DFT-PBEsol run on As2GaIn3N2 (space group P-4m2), +2% biaxial strain in the (100) plane finished: V/N = 20.2 Å³/atom
rVV10 run on hexagonal diamond Si (space group P63/mmc) finished: V/N = 20.6 Å³/atom; vs observed: Si (Fd-3m): volume = 20.02 Å³/atom (298 K, diffraction)
TPSS run on B8FeMo (space group C2/m) finished: theoretical VBM–CBM gap = 0.00 eV
BLYP run on Pd2Si (space group Fm-3m), +1% biaxial strain in the (001) plane finished: electronic DOS in a window of about ±0.2 eV centered on the Fermi energy = 0.522 states/eV per atom, mean Fermi speed = 6.521 10⁵ m/s, E_strain = -1.824 meV atom⁻¹, average in-plane stress (tensile positive) = -0.777 GPa
DFT-PBE run on FeNi6V (space group Fm-3m) finished: highest spin moment of any atom = 3.097 μ_B
DFT-r2SCAN run on MoRu (space group Cmmm) (remark: doubtful) finished: mean nearest-neighbour distance = 2.682 Å, a-axis lattice constant = 3.807 Å, b = 3.816 Å
DFT (LDA) run on Fe3Mn3Sn2 (space group P-6m2) finished: electronic DOS in a window of about ±0.2 eV centered on the Fermi energy = 0.898 states/eV per atom, spin polarization P close to the Fermi level = 22.68 %, highest spin moment of any atom = 1.698 μ_B
DFT (LDA) run on Cd2InN (space group Cmcm) (remark: doubtful: it relaxed to a cell whose proportions differ from the given one's by over 8%) finished: V/N = 18.2 Å³/atom
DFT (LDA) run on AsBrHgMg (space group P3m1) finished: heat of formation = -0.48 eV/atom
DFT-PBE run on GeMgMn4 (space group Pmc2_1) finished: heat of formation = 0.13 eV/atom
GLLB-SC run on HfNbNO3 (space group P21), -1% biaxial strain in the (001) plane finished: theoretical minimum direct band gap = 4.468 eV
DFT-r2SCAN run on NbTi2Al6 (space group C222) finished: volumetric mass density = 3.881 g/cm3, mean nearest-neighbour distance = 2.709 Å, a-axis lattice constant = 4.981 Å, b = 8.637 Å, unit-cell parameter c = 6.973 Å, average distance from the Ti site to its 10 nearest neighbors = 2.813 Å